- ZnGeSi2O7 [C2]: DFT (PBEsol) calculated Eg (direct) 3.593 eV
- half-Heusler PtScSb: r2SCAN meta-GGA volume 21.4 A^3/atom
- zinc-blende GaN [F-43m], +2.25% uniaxial strain along [111], other dimensions held: HSE06@PBE calculated energy gap 2.52 eV [lab value: unstrained GaN (zincblende, F-43m): band gap 3.23 eV (298 K)]
- Cu3Li3PAs [P3m1]: DFT (PBEsol) cell parameter a 4.067 angstrom, cell parameter along the c axis 7.457 angstrom, crystallographic density Dx 4.934 g/cc, average nearest-neighbor distance ⟨dNN⟩ 2.400 angstrom, min. As–1NN distance 2.393 angstrom, longest As bond length in the first coordination shell 2.725 angstrom
- NaCuGaS3 [Imm2]: r2SCAN meta-GGA near-Fermi-level density of states (DOS, window half-width ≈ 0.2 eV) 0.404 states/eV per atom
- Sn6SSe2Te3 [C2/m], -1% biaxial strain in the (001) plane: HSE06 hybrid DFT (remark: doubtful: the step to a band edge, which was taken from another method's bands, may not hold here) calculated energy gap 0.00 eV
- ZnMg7O8 [P2/m], +3% biaxial strain in the (010) plane, other dimensions held: rigid-ion Morse (force field) strain energy 20.01 meV per atom, average of the two in-plane principal stresses (tension taken as positive) 10.48 GPa
- GaNbO4 [Cmmm], +1% biaxial strain in the (001) plane: PET-OMat-S+D3(BJ) (machine-learned potential) volume 11.4 A^3/atom [lab value: unstrained GaNbO4 (C2): volume 12.59 Å³/atom (diffraction)]